Simulation summary

We ran r2SCAN+rVV10 on C18H8CuF4N2O4 (P-1) and found that its dE_g/dP is 0.8 meV/GPa, its calculated change in band gap per unit volumetric strain is -0.01 eV, its calculated direct-gap volume deformation potential aV is 0.01 eV and its bulk modulus (K) is 15.1 GPa. When LiBH4·H2O (P21/c) is calculated with r2SCAN+rVV10, the incompressibility is 14 GPa. We ran r2SCAN+rVV10 on C13H9CoN5O5 (C2/c) and found that its magnetic moment per atom is 0.09 μ_B/atom. When Y2PtZn (Fm-3m) is calculated with r²SCAN, the average Bader volume of Y is 15.7 Å3, the average Bader volume of Pt is 32.5 Å3 and the average Bader volume of Zn is 22.9 Å3. We ran r²SCAN on LaFeCoAs2 (I-4m2) and found that its worst-axis ρ0λ is 30.4 ×10⁻¹⁶ Ω m². When BaAuZnSn2 (I-4m2) is calculated with r²SCAN, the plasma energy ħω_p is 4.73 eV, the Fermi velocity vF (rms) is 8.28 ×10⁵ m/s, the ρ·λ is 19.0 ×10⁻¹⁶ Ω m², the minimum plasma frequency is 4.42 eV, the ωp,max is 4.88 eV and the product of bulk resistivity and mean free path (ρ0λ) along the optimal axis is 18.1 ×10⁻¹⁶ Ω m². When YIn(PO4)2 (I-4m2) is calculated with r²SCAN, the Y 4d orbital occupancy per atom is 1.1, the occupied Y 4d band center relative to the valence band maximum is -3.34 eV, the In 5s orbital occupancy per atom is 0.5, the occupied In 5s band center relative to the valence band maximum is -6.03 eV, the In 5p orbital occupancy per atom is 0.7 and the occupied In 5p band center relative to the valence band maximum is -4.57 eV. When Au4InGaSn2 (Imma) is calculated with r²SCAN, the worst-axis ρ0λ is 9.38 ×10⁻¹⁶ Ω m². When NH4Be2(BO3)F2 (ammonium beryllium borate fluoride) (R3) is calculated with r2SCAN+rVV10, the N 2p orbital occupancy per atom is 4.2, the occupied N 2p band center relative to the valence band maximum is -5.96 eV, the H 1s orbital occupancy per atom is 0.4, the occupied H 1s band center relative to the valence band maximum is -6.07 eV, the B 2p orbital occupancy per atom is 1.1 and the occupied B 2p band center relative to the valence band maximum is -3.99 eV. We ran r2SCAN+rVV10 on C10H16O4S2 (P-1) and found that its average Bader volume of C is 7.7 Å3, its average Bader volume of H is 5.9 Å3, its average Bader volume of O is 15.3 Å3 and its average Bader volume of S is 25.0 Å3. When SrCa2Cl6 (P-31m) is calculated with r2SCAN + spin-orbit coupling, the SOC-induced valence-band spin splitting is 0.00 meV, the spin-splitting parameter α of the valence band is 0.00 eV Å, the conduction-band spin splitting is 0.00 meV and the spin-splitting coefficient α for conduction electrons is 0.00 eV Å. When Y(CH3ON)2(HCO2)3 (C2) is calculated with r²SCAN, the incompressibility is 38 GPa. When TaNbB (Cmcm) is calculated with r²SCAN, the unscreened free-electron (Drude) plasma energy is 5.55 eV, the minimum unscreened ħω_p over polarizations is 4.33 eV, the first (lowest) plasmon energy is 21.65 eV, the opaque-surface solar absorptance α_sol is 45 %, the VLT (10 nm film) is 23 % and the spectral width of the hyperbolic regime is 0.00 eV. We ran r²SCAN on CaAu3In2 (P6/mmm) and found that its plasma energy ħω_p is 5.25 eV, its Fermi velocity vF (rms) is 8.38 ×10⁵ m/s, its ρ·λ is 16.5 ×10⁻¹⁶ Ω m², its minimum plasma frequency is 4.27 eV, its ωp,max is 6.81 eV and its product of bulk resistivity and mean free path (ρ0λ) along the optimal axis is 11.9 ×10⁻¹⁶ Ω m². We ran r²SCAN on La2ZrPt3Ge4 (P-4m2) and found that its interband contribution to ε2 at 0.5 eV is 38, its interband contribution to ε2 at 0.75 eV is 26, its interband contribution to ε2 at 1 eV is 25, its interband contribution to ε2 at 1.25 eV is 22, its interband contribution to ε2 at 1.5 eV is 20 and its interband contribution to ε2 at 2 eV is 19. We ran HSE on Cs2NaZrOF5 (I4mm) and found that its calculated smallest valence-to-conduction band separation at the same k-point is 6.72 eV and its calculated Eg (with SOC) is 6.70 eV. When LiYCu2P2 (P-3m1) is calculated with r²SCAN, the average QTAIM charge of Li is 0.86 e, the average QTAIM charge of Y is 1.80 e, the average QTAIM charge of Cu is 0.04 e and the average QTAIM charge of P is -1.37 e. When Y4Co3Zn (Pmm2) is calculated with r²SCAN, the Y 4d orbital occupancy per atom is 2.2, the centre of gravity of the occupied Y 4d states with respect to the Fermi energy is -1.71 eV, the Co 3d orbital occupancy per atom is 7.9, the centre of gravity of the occupied Co 3d states with respect to the Fermi energy is -2.14 eV, the Zn 3d orbital occupancy per atom is 9.9 and the centre of gravity of the occupied Zn 3d states with respect to the Fermi energy is -7.37 eV. When Y3Pt4Ga2 (C2/m) is calculated with r²SCAN, the volume-normalised absorption cross-section of a small spherical particle in water over 400–700 nm is 20 μm²/μm³ and the volume-normalised absorption cross-section of a small spherical particle in water over 700–1350 nm is 5.4 μm²/μm³. We ran r²SCAN on BaMgGeS4 (Fdd2) and found that its r2SCAN band gap before spin-orbit correction is 3.18 eV. We ran r²SCAN on wolframite-type magnesium wolframate and found that its dE_g/dP is 6.6 meV/GPa, its calculated change in band gap per unit volumetric strain is -0.98 eV, its calculated direct-gap volume deformation potential aV is -1.23 eV and its bulk modulus (K) is 149 GPa. Experiment gives it a pressure slope of the gap of 13 meV/GPa (wolframite, single crystal, direct gap, approximate slope, up to 10 GPa, optical absorption) and a bulk modulus of 160 GPa (wolframite, powder, high-pressure x-ray diffraction). When CsLiZrCl6 (P-31c) is calculated with r2SCAN+rVV10, the magnitude of e²qQ/h at the Li site is 0.0061 MHz, the max. NQR freq. (Li) is 0.0031 MHz, the principal EFG component Vzz at the Zr site is -0.55 ×10²¹ V/m², the electric field gradient asymmetry η at the zirconium nucleus is 0.00, the magnitude of e²qQ/h at the Zr site is 2.34 MHz and the max. NQR freq. (Zr) is 0.701 MHz. When Cs2Ag2SnTe4 (Fmm2) is calculated with HSE, the calculated band gap is 1.25 eV. When Ba3Sr3Mg2 (Immm) is calculated with r²SCAN, the calculated band gap is 0.00 eV.